Calculations on RbPaF6 in Cmme with r2SCAN+rVV10 yield a theoretical density of 5.12 g/cc, a ΔE vs. competing phases of -42 meV atom⁻¹ and an atomization energy per atom of 5.54 eV per atom.
Calculations on Sc4Hf6Ni9 in P-1, No. 2 with r²SCAN yield a magnetic moment per atom of 0.00 μB per atom.
With r2SCAN+rVV10, we obtain for CsSr2GdTe4 in I4/mmm, No. 139 an E_form of -1.67 eV per atom.
Calculations on tungstic oxide in Pnma, No. 62 with GGA-PBE yield a theoretical density of 6.77 g/cc, a ΔE vs. competing phases of -52 meV atom⁻¹ and an atomization energy per atom of 6.61 eV per atom. Experiment gives WO3 (P21/c) a cohesive energy of 2439.8 kJ/mol (atomisation enthalpy at 298 K). Experiment gives WO3 (monoclinic, P21/c) a density of 7.2 g/cm³.
Calculations on Y3Mn2As2F7 in Imm2, No. 44 with r2SCAN+U yield an average volume per atom of 16.5 Å³/atom.
With r2SCAN+rVV10, we obtain for cadmium carbodiimide in R-3m, No. 166 an E_form of -0.05 eV per atom.
With r²SCAN, we obtain for SrRh2Si2 in I4/mmm, No. 139 a modulus of rigidity of 71 GPa and a modulus of elasticity of 170 GPa.
With r²SCAN, we obtain for RbCdScF6 in F-43m, No. 216 a magnetic moment per atom of 0.00 μB per atom.
With r2SCAN+rVV10, we obtain for Ta2N3 in P-3m1 an average volume per atom of 11.8 Å³/atom.
Calculations on CuFe2O2F4 in P4_2/mnm, No. 136 with r2SCAN+rVV10 yield a magnetic moment per atom of 0.00 μB per atom.
Calculations on lanarkite-type lead oxymolybdate (compare: mixture) with PBE against the same mixture yield a formation energy from competing phases (GGA-PBE) of -21 meV atom⁻¹.
Calculations on K4O(O2) in C2/m, No. 12 with r²SCAN yield an average volume per atom of 20.1 Å³/atom.
Calculations on K3LuF6 in P21/c with r²SCAN yield an E_form of -3.56 eV per atom.
Calculations on zinc hexafluorostannate in R-3, No. 148 with GGA-PBE yield an average volume per atom of 14.7 Å³/atom. As measured, ZnSnF6 (R-3) has a volume of 13.55 Å³/atom (diffraction).
Calculations on KNa2AuO2 in Pnnm, No. 58 with r2SCAN+rVV10 yield a theoretical density of 4.98 g/cc, a ΔE vs. competing phases of -25 meV atom⁻¹ and an atomization energy per atom of 3.33 eV per atom.
With HSE, we obtain for lithium gallium sulfide in I-42d, No. 122 a theoretical direct gap E_g^dir of 4.13 eV. In the lab, LiGaS2 (Pna21) shows a band gap of 4.15 eV.